Calculated properties

[G0W0 from r2SCAN] thorium nitride iodide (P4/nmm): calculated Eg^G₀W₀ = 4.29 eV
[r2SCAN+rVV10] cubic rubidium hexabromostannate(IV): density ρ = 4.30 g/cm3, E_hull (compound itself excluded from the hull) = -103 meV/atom, atomisation energy per atom = 2.96 eV atom⁻¹
[r2SCAN+rVV10] alpha-silver gallate, (01-12) surface plane: surface formation energy = 1.04 J m⁻²
[HSE06] AlCsO4Si (P6_3): calculated E_gap = 6.48 eV
[G0W0 from r2SCAN] CdKP (P6_3/mmc), start: r²SCAN: smallest direct quasiparticle gap from G0W0 on top of r2SCAN = 1.11 eV, G₀W₀/r²SCAN gap difference Eg(direct) − Eg(fundamental) = 0.00 eV
[r2SCAN+rVV10] CsKS3 (Cmc21): density ρ = 3.00 g/cm3, E_hull (compound itself excluded from the hull) = -1 meV/atom, atomisation energy per atom = 3.17 eV atom⁻¹
[rev-vdW-DF2] Bi4Pt3Te2 (P31m): magnetic moment per atom = 0.00 Bohr magnetons per atom
[band alignment in G0W0 (on r2SCAN's bands)] wolframite-type magnesium molybdate, (010) surface plane: IP (G0W0) = 7.94 eV, G0W0 electron affinity of the most stable surface = 3.64 eV
[VASP (PBEsol with hybrid band edges)] Mg-doped (10^15 cm⁻³) GaN alloyed with 5% AlN and grown at 710 °C with an anion share of 1: thermal ionisation energy of the acceptor = 0.564 eV
[our DFT code (PBEsol)] Si: silicon with 3 Si added, structure 8e9534: energy difference ΔE with respect to the starting configuration = 0.02 eV
[PBEsol ΔSCF, scaled to measurement] CaBe2(PO4)2 (P21/c): lowest Ce³⁺ 4f–5d absorption energy = 3.93 eV, Ce³⁺ 5d → 4f emission band position = 3.76 eV
[PBE] NH-bridged Si dimer with one Cl on each Si atom: combined strain and steric hindrance energy = 0.67 eV per dimer, ionisation potential = 5.26 eV
[r2SCAN+rVV10] Cl4MgRb2 (I4/mmm): self-trapping energy for holes = 0.92 eV, depth of the in-gap state of the self-trapped hole = 2.60 eV
[DD-RSH-CAM with spin-orbit coupling] zinc monoselenide (P-3m1): calculated minimum direct energy gap less the fundamental gap with the dielectric-dependent range-separated hybrid DD-RSH-CAM = 0.00 eV
[HSE06] 4H-lead diiodide: calculated E_gap = 2.94 eV; vs expt.: PbI2 (P63mc): band gap 2.44 eV (nanostructure, 27 nm, band-edge photoluminescence peak wavelength)
[r2SCAN] lanthanum oxytelluride (I4/mmm): density ρ = 6.47 g/cm3, E_hull (compound itself excluded from the hull) = -220 meV/atom, atomisation energy per atom = 6.46 eV atom⁻¹